Computed values

Crystal	Space group	Theory	Remark	Result	lab value
CuRa2O3	Immm, no. 71	r2SCAN+U	-	calculated smallest valence-to-conduction band separation at the same k-point 1.43 eV; calculated band gap including spin-orbit coupling 1.27 eV	-
delafossite AgScO2	R-3m	HSE06	-	calculated smallest valence-to-conduction band separation at the same k-point 4.16 eV	-
GaHgAsBr2	Fddd, no. 70	HSE06	-	calculated smallest valence-to-conduction band separation at the same k-point 2.34 eV	-
chalcopyrite ZnSnAs2	I-42d	HSE06	-	calculated smallest valence-to-conduction band separation at the same k-point 0.67 eV; calculated density 5.44 g/cc; energy above the convex hull of competing phases -84 meV/atom	band gap = 0.73 eV (chalcopyrite, at Γ), density = 5.53 g/cm³ (chalcopyrite, pycnometric)
Sr2Pr3As4Br	R-3m	HSE06	4f levels left out	calculated smallest valence-to-conduction band separation at the same k-point 0.86 eV	-
chalcopyrite MgSiP2	I-42d	HSE06	-	calculated smallest valence-to-conduction band separation at the same k-point 1.99 eV; calculated density 2.28 g/cc; energy above the convex hull of competing phases -68 meV/atom	band gap = 2.03 eV (chalcopyrite, 298 K, pseudodirect, E perpendicular to c, photoconductivity), density = 2.296 g/cm³ (chalcopyrite, X-ray)
delafossite GaCuO2	R-3m, no. 166	HSE06	-	calculated smallest valence-to-conduction band separation at the same k-point 3.82 eV	GaCuO2 (Pna21): band gap = 1.47 eV (powder, diffuse reflectance absorption edge)
AlZnNOF6	Pnma, no. 62	HSE06	-	calculated smallest valence-to-conduction band separation at the same k-point 4.36 eV	-